We ran rMS-RPBEl on PdTl2Br6 (Fm-3m) and found that its formation energy per atom is -0.51 eV atom⁻¹.

We ran DFT (r2SCAN) on HgZn5S4Te2 (R3) and found that its effective mass of electrons is 0.16 m₀.

When HgMn3STe3 (Amm2) is calculated with MACE-MPA-0 (machine-learned potential) (remark: not the ground state), the incompressibility is 38 GPa.

When BaLaAu2As2 (P-3m1) (lattice parameters set to BaLaNi2As2 values) is calculated with DFT (r2SCAN), the room-temperature resistivity is 71.2 μΩ·cm.

When Pb2MgSnTe4 (P4mm) is calculated with DFT (r2SCAN), the formation energy per atom is -0.54 eV atom⁻¹.

When copper carbodiimide (Cmcm) is calculated with DFT (r2SCAN), the volume per atom is 10.2 Å³/atom. When it is measured, the volume is 10.86 Å³/atom (diffraction).

When YOsGe3 (I4mm) is calculated with PET-OMat-S (machine-learned potential), the formation energy per atom is -0.41 eV atom⁻¹.

When CdPb2I6 (C2/m) is calculated with r2SCAN+rVV10, the reciprocal of the direction-averaged inverse hole effective mass is 0.808 m₀.